First-principles data

formula & symmetry & case & theory & remark & result & observed \\
\hline
PbGeSTe & R3m, rhombohedral & - & PBEsol & - & electron effective mass 0.14 m_e & - \\
TaNbRu2Co2 & Imm2, orthorhombic & -1.5% uniaxial strain along [010] & PBEsol & - & density of states within about 0.2 eV of the Fermi level 1.339 states/eV per atom; energy relative to the unstrained cell 2.986 meV/atom; uniaxial stress, positive in tension -4.515 GPa & - \\
ZrNbCN & P4/mmm, tetragonal & +1% biaxial strain in the (001) plane & PBEsol & - & lattice constant a 3.238 Å; lattice constant c 4.465 Å; density 7.456 g/cm³; mean distance to the nearest neighbour 2.232 Å; shortest distance from Nb to its first shell of neighbours 2.232 Å; longest distance from Nb to its first shell of neighbours 2.289 Å & - \\
Cs2SnGeCl6 & P4/mmm, tetragonal & - & LDA & - & lowest optical phonon at the zone centre (negative if imaginary) -113.0 cm⁻¹ & - \\
GeSi3O8 & C2/m, monoclinic & +1% biaxial strain in the (100) plane, other dimensions held & PBEsol & - & hole mass (harmonic mean over directions) 1.248 m_e; mean in-plane stress, positive in tension 6.858 GPa & - \\
T2-phase NaNbO3 & - & - & PBEsol & - & volume 11.9 Å³/atom & NaNbO3 (Pbcm): volume 11.88 Å³/atom (diffraction) \\
Ga3P2As & Imm2 & - & LDA & - & volume 20.8 Å³/atom & - \\
In2Ga2SSe3 & P3m1, trigonal & -1% biaxial strain in the (0001) plane & PBE0@PBE & - & calculated smallest direct gap 1.954 eV & - \\
MnRh2O4 & Fd-3m, cubic & -1.2% biaxial strain in the (001) plane & CHGNet 0.3.0 (machine-learned potential) & - & volume 11.9 Å³/atom & - \\
SnGe3 & P63mc & +3% uniaxial strain along [0001] & r²SCAN & - & mean transverse strain -0.453 % & - \\
SrTiNi2P2 & R3m & - & PET-OMat-S (machine-learned potential) & - & lowest optical phonon at the zone centre (negative if imaginary) 73.80 cm⁻¹ & - \\
Sn3N4 & I-43d, cubic & - & MACE-MPA-0 (machine-learned potential) & - & shear modulus (Hill average) 39.65 GPa; Young's modulus (Hill average) 106.3 GPa; elastic constant C11 136.1 GPa; elastic constant C12 98.93 GPa; elastic constant C44 65.49 GPa; Poisson's ratio (Hill average) 0.341 & Sn3N4 (γ, spinel, Fd-3m): shear modulus 64 GPa (nanoindentation) \\
Cu3Mg2CdSb4 & P-42m & at 2 GPa & PBEsol & - & density of states within about 0.2 eV of the Fermi level 0.373 states/eV per atom & - \\
SrCaRu2O6 & Amm2, orthorhombic & -1% uniaxial strain along [010] & PBEsol & - & longest distance from O to its first shell of neighbours 2.020 Å; mean transverse strain 0.246 % & - \\
CoO & P4_2/mmc, tetragonal & - & PBE & - & volume 9.7 Å³/atom & CoO (Fm-3m): volume 9.65 Å³/atom (diffraction) \\
TiZrO4 & I4_1/a, tetragonal & - & PBEsol & - & energy relative to the R-3m structure -159.8 meV/atom & - \\
B2PN & P-4m2, tetragonal & -0.8% biaxial strain in the (001) plane & PBEsol & - & lowest optical phonon at the zone centre (negative if imaginary) 402.1 cm⁻¹ & - \\
delta-AuSn & P6_3/mmc, hexagonal & -2% uniaxial strain along [1-100] & PBEsol & - & volume 23.2 Å³/atom & unstrained AuSn (P63/mmc): volume 22.35 Å³/atom (diffraction) \\
Mn3GeC & Pm-3m, cubic & - & revTPSS & - & calculated band gap 0.00 eV & - \\
half-Heusler YPdBi & F-43m, cubic & - & r²SCAN & - & bulk modulus 86 GPa & - \\
Li4TaFe3O8 & P2 & - & PBE+U & - & formation energy -2.27 eV/atom & - \\
LaTaO4 & P-4m2, tetragonal & - & r²SCAN & - & lowest optical phonon at the zone centre (negative if imaginary) -218.6 cm⁻¹ & - \\
MnP-type NiSi & - & at 4.5 GPa & SevenNet-l3i5 (machine-learned potential) & - & volume 11.9 Å³/atom & NiSi (Pnma) at ambient pressure: volume 12.10 Å³/atom (diffraction) \\
Zr2Fe3Ga & P6_3/mmc, hexagonal & - & WC & - & density of states within about 0.4 eV of the Fermi level 0.731 states/eV per atom; spin polarisation near the Fermi level 0.44 %; largest spin moment on one atom 1.572 μB & - \\
ScRe6Sn6 & P6/mmm & - & PBE & - & density 12.64 g/cm³; mean distance to the nearest neighbour 2.834 Å; lattice constant a 5.517 Å; lattice constant c 9.341 Å; mean distance from the Re site to its 10 nearest neighbours 2.813 Å & - \\
GeSiO4 & P2_1, monoclinic & on the lattice of SnSiO4 & PBEsol & - & mean distance to the nearest neighbour 1.644 Å & - \\
Li2Ga & P-62m & - & r²SCAN & doubtful & volume 15.7 Å³/atom & Li2Ga (Cmcm): volume 15.83 Å³/atom (diffraction) \\
ZnO & - & - & PET-MAD-S 1.6 (machine-learned potential) & - & volume 11.8 Å³/atom & volume 11.90 Å³/atom (293 K, diffraction) \\
CdZnSn2O6 & R3, rhombohedral & - & PBEsol & - & hole mass (harmonic mean over directions) 2.500 m_e & - \\
hexagonal H2CdO2 & - & -1.5% uniaxial strain along [0001], other dimensions held & r²SCAN+D3(BJ)-ATM & - & energy relative to the unstrained cell 0.423 meV/atom; uniaxial stress, positive in tension -0.945 GPa & - \\
In2NSb & R3m, rhombohedral & - & PBEsol & - & density of states within about 0.2 eV of the Fermi level 0.359 states/eV per atom; mean Fermi velocity 5.201 10⁵ m/s & - \\
HfSiO4 & F-43m, cubic & at 1.5 GPa & PBEsol & doubtful; without LO-TO splitting & highest zone-center phonon 1092 cm-1 & HfSiO4 (I41/amd) at ambient pressure: highest zone-centre phonon 1022 cm⁻¹ (powder, Raman spectroscopy) \\